Computed values

Compound & Symmetry & Case & Method & Result & lab value \\
\hline
LaCuAs2 (lanthanum copper arsenide) & P4/nmm & - & PET-OMAD-S (machine-learned potential) & lowest ω_opt(Γ) (< 0 if imaginary) -86.25 cm^-1 & - \\
Pt2Si (platinum silicide) & I4/mmm & at 6 GPa & GGA-PBEsol & lowest ω_opt(Γ) (< 0 if imaginary) 146.7 cm^-1; ab-plane electron-phonon resistivity at 300 K 4.389 micro-ohm cm; c-axis resistivity due to electron-phonon scattering at 300 K 3.271 micro-ohm cm; λ 0.261; electronic mean free path at T = 300 K 38.57 nm & Pt2Si (I4/mmm): resistivity 35.2 μΩ cm (film, 295 K, four-point probe) \\